DFT results

We ran PET-OMat-S (machine-learned potential) on Fe6Ni3Si2Ge (Imm2) and found that its average volume per atom is 11 Å^3/atom.
We ran MACE-MPA-0 (machine-learned potential) on CsK<sub>3</sub>Au<sub>2</sub>As<sub>2</sub> (Pm) (remark: without LO-TO splitting) and found that its highest phonon wavenumber at q = 0 (without LO–TO splitting) is 199 cm^-1.
We ran optB86b-vdW on CaHP (Pnma) and found that its formation energy from the elements is -0.8 eV atom⁻¹.
When GaAl<sub>4</sub>N<sub>5</sub> (I4/m) is calculated with DD-r2SCANH, the computed band gap is 5.5 eV.
We ran DFT-PBEsol on Y<sub>3</sub>Ag<sub>2</sub>Ga (P4/mmm) and found that its average volume per atom is 23 Å^3/atom.
When Ta<sub>4</sub>Nb<sub>3</sub> (P6/mmm) (-2.4% (0001) biaxial strain) is calculated with r2SCAN-L, the average volume per atom is 18 Å^3/atom.
We ran MVS on HgZn<sub>3</sub>S<sub>4</sub> (Cm) (at 1.5 GPa) and found that its computed smallest direct gap is 2.409 eV.
When LuH<sub>2</sub>Se<sub>2</sub>Cl (P2<sub>1</sub>/m) is calculated with mBJ, the electron effective mass is 0.69 m₀.
We ran PET-OMat-S (machine-learned potential) on Sr2Ga3Ge (Pmm2) and found that its formation energy from the elements is -0.5 eV atom⁻¹.
We ran r2SCAN0 on SnGe3Si6 (R3m) (+1.2% biaxial strain in the (0001) plane) and found that its computed band gap is 1.5 eV.
We ran DFT-HSE06 on CdZn<sub>3</sub>S<sub>2</sub>Se<sub>2</sub> (Amm2) and found that its formation energy from the elements is -0.9 eV atom⁻¹.
We ran TM on Ti<sub>5</sub>Ru (Cmmm) (+1% uniaxial strain parallel to [100]) and found that its electronic density of states near the Fermi level (within about 0.2 eV) is 1.208 states/eV per atom.
When IrSnTe<sub>4</sub> (P-1) is calculated with rMS-RPBEl, the average volume per atom is 28 Å^3/atom.
When TiFeNiSi2 (I-4m2) is calculated with optPBE-vdW, the formation energy from the elements is -0.5 eV atom⁻¹.
When Ru<sub>3</sub>As<sub>10</sub>P<sub>2</sub> (P-1) is calculated with SevenNet-l3i5 (machine-learned potential), the compression modulus is 110 GPa.
When Li<sub>2</sub>CdTi<sub>6</sub>C<sub>3</sub> (Cm) is calculated with DFT-r2SCAN, the net magnetic moment μ is 0.1 μB/atom.
When CsNa<sub>2</sub>P (R3m) is calculated with DFT-r2SCAN, the orientationally averaged effective hole mass (harmonic average) is 0.809 m₀.
We ran DFT-HSE06 on KAuO<sub>2</sub> (C2/m) (remark: doubtful: two programs disagree under PBEsol) and found that its n(193 nm) is 1.918.
We ran PET-OMat-S (machine-learned potential) on Y<sub>3</sub>SeP<sub>2</sub> (Immm) and found that its average volume per atom is 23 Å^3/atom.
We ran vdW-DF-C09 on YNbO<sub>4</sub> (Cmcm) (remark: doubtful) and found that its orientationally averaged effective hole mass (harmonic average) is 2.286 m₀.
We ran PET-OMat-S (machine-learned potential) on alpha-Al<sub>4</sub>SiC<sub>4</sub> (+2.25% uniaxial strain parallel to [11-20]) and found that its strain energy per atom is 5.084 meV atom⁻¹ and its uniaxial stress (tension positive) is 6.269 GPa.
When CdAl<sub>2</sub>SeTe<sub>3</sub> (P1) is calculated with DFT-r2SCAN, the average volume per atom is 31 Å^3/atom.
We ran HISS on RuGe (P6/mmm) (same cell size and shape as FeGe) and found that its computed band gap is 0.0 eV. As measured, unstrained RuGe (B20 cubic, P213) has a band gap of 0.15 eV (ceramic, electrical resistivity).
When AlInO<sub>2</sub>Cl<sub>2</sub> (Pmm2) is calculated with vdW-DF3-opt1 (remark: without LO-TO splitting), the highest phonon wavenumber at q = 0 (without LO–TO splitting) is 714 cm^-1.
We ran DFT-PBEsol on RuCu<sub>8</sub> (I4/mmm) (at 9 GPa) (remark: without LO-TO splitting) and found that its highest phonon wavenumber at q = 0 (without LO–TO splitting) is 264 cm^-1.
We ran PET-MAD-S 1.6 (machine-learned potential) on WPd<sub>2</sub>In (P4/mmm) and found that its average volume per atom is 16 Å^3/atom.
When ScCo<sub>2</sub>BSi (I4mm) is calculated with TM, the average volume per atom is 11 Å^3/atom.
We ran DFT-HSE06 on LiO (P4<sub>2</sub>/mnm) and found that its computed smallest direct gap is 5.950 eV. Experimentally, LiO (P63/mmc) has an optical gap of 3.0 eV (powder, 295 K, UV/Vis diffuse reflectance).
When Cs<sub>5</sub>CuAs<sub>2</sub> (R-3m) is calculated with r2SCAN+D3(BJ)-ATM, the electron effective mass is 0.43 m₀.
When CsSnTe<sub>2</sub>S (P1) is calculated with DFT-PBEsol, the S-wave velocity of the polycrystalline material is 1.180 km s⁻¹ and the Debye temperature from elastic constants is 117.6 K.
We ran DFT-HSE06 on SrCu<sub>2</sub>O<sub>2</sub> (I4<sub>1</sub>/amd) (+1% (001) biaxial strain) and found that its computed band gap is 3.3 eV. In the lab, unstrained SrCu2O2 (tetragonal, I41/amd) shows a band gap of 3.3 eV (direct).
When Cd<sub>3</sub>HgZn<sub>2</sub>Te<sub>6</sub> (P3m1) is calculated with AM05 (remark: doubtful: the gap is so narrow that the bands may be inverted), the electron effective mass is 0.03 m₀.